MgIr6Ga6 (P6/mmm) (external pressure of 8 GPa) was studied in DFT-PBE, where its calculated band gap equals 0.0 eV.
Within SevenNet-0 (machine-learned potential), TaVN2 (P-6) (under uniaxial strain of +1.5% in the [0001] direction, other dimensions fixed) is found to have an energy relative to the unstrained cell of 3.852 meV/atom and a uniaxial stress, positive in tension of 7.483 GPa.
Within DFT-PBEsol, In3GaSb4 (P3m1) (+1.5% isotropic strain within the (0001) plane) is found to have a volume of 34 Å³/atom.
Within vdW-DF, MgCd2Se3 (P2_1) (under uniaxial strain of -0.5% in the [010] direction) is found to have a mean electron effective mass of 0.13 m_e.
Ir2Pd (I4/mmm) (under uniaxial strain of -4.5% in the [001] direction) was studied in SCAN, where its volume equals 14 Å³/atom.
Within PET-OMAD-S (machine-learned potential), BeCd3Zn3Se7 (R3m) (remark: without LO-TO splitting) is found to have a highest zone-center phonon frequency of 522 cm-1.
Sn2TeS (P4/mmm) was studied in DFT-PBEsol, where its volume equals 28 Å³/atom.
Fe2Co3Pd3 (P4mm) was studied in EAM (force field) (remark: without LO-TO splitting), where its highest zone-center phonon frequency equals 280 cm-1.
Within DFT-PBE, Ir2Cu3Al3 (P-6m2) (external pressure of 2 GPa) is found to have a lattice constant a of 4.208 Å, a lattice constant c of 7.654 Å, a density of 9.281 g/cm³, a mean distance to the nearest neighbour of 2.463 Å, a shortest distance from Cu to its first shell of neighbours of 2.429 Å and a longest distance from Cu to its first shell of neighbours of 2.735 Å.
Within DFT-PBEsol, Al2AsP (R3m) (+0.5% isotropic strain within the (11-20) plane) (remark: without LO-TO splitting) is found to have a highest zone-center phonon frequency of 435 cm-1.
Within r²SCAN+D3(BJ), Ga2NP (P-6m2) (remark: doubtful) is found to have a lattice constant c of 6.189 Å.
Sc3InN4 (P2_1/m) (under uniaxial strain of -0.75% in the [100] direction) was studied in SevenNet-l3i5+D3(BJ) (machine-learned potential), where its volume equals 12 Å³/atom.
MgCdHgSe3 (P3m1) (+0.8% isotropic strain within the (11-20) plane) was studied in HSE06@PBE, where its calculated band gap equals 1.0 eV.
Within DFT-PBE, YAgO2 (P6_3/mmc) is found to have a density of 5.649 g/cm³, a mean distance to the nearest neighbour of 2.126 Å, a lattice constant a of 3.531 Å, a lattice constant c of 12.45 Å and a shortest distance from Ag to another atom of 2.072 Å.
NbMoAl4 (F222) (external pressure of 15 GPa) was studied in revTPSS, where its density of states within about 0.2 eV of the Fermi level equals 0.754 states/eV per atom.
Within DFT-PBE, ScRuP (P-62m) is found to have a lattice constant a of 6.561 Å, a lattice constant c of 3.633 Å, a density of 6.511 g/cm³, a mean distance to the nearest neighbour of 2.534 Å, a shortest distance from P to its first shell of neighbours of 2.419 Å and a longest distance from P to its first shell of neighbours of 2.695 Å.
Within r²SCAN+rVV10, NbWS2Te2 (P-6m2) (+2.25% shear strain between [11-20] and [0001]) is found to have a density of states within about 0.2 eV of the Fermi level of 0.775 states/eV per atom, an energy relative to the unstrained cell of 0.555 meV/atom and a shear stress of 0.338 GPa.
Within Stillinger-Weber (force field), CdHgSe2 (P-4m2) is found to have a shear modulus (Hill average) of 24.59 GPa, a Young's modulus (Hill average) of 63.81 GPa, an elastic constant C11 of 88.18 GPa, an elastic constant C12 of 29.80 GPa, an elastic constant C13 of 39.72 GPa and an elastic constant C33 of 78.27 GPa.
silicon carbide (P6_3/mmc) was studied in DFT (r2SCAN), where its volume equals 8 Å³/atom. In experiments on SiC (R3m), the volume is 10.33 Å³/atom (diffraction).
ZnSn5O6 (Cm) was studied in LAK (remark: doubtful: it includes the strain energy of another functional's geometry), where its formation energy equals -1.4 eV/atom.
marcasite-type iron diphosphide was studied in DFT-PBEsol, where its lattice constant a equals 4.919 Å, its lattice constant b equals 5.581 Å, its lattice constant c equals 2.684 Å, its density equals 5.308 g/cm³ and its mean distance to the nearest neighbour equals 2.214 Å. In experiments on FeP2 (Pnnm), a = 4.99 Å (oP6, on the paper's own axes) and the density is 5.12 g/cm³ (X-ray).
A 2D sheet of BiSbSe2Te was studied in DFT (LDA), where its ionization energy equals 5.8 eV.
SnPtS2Se2 (P3m1) was studied in PBE+D3(BJ), where its formation energy equals -0.4 eV/atom.
Within DFT-PBEsol, PtZnAl (F-43m) is found to have a density of states within about 0.2 eV of the Fermi level of 0.393 states/eV per atom and a mean Fermi velocity of 9.754 10⁵ m/s.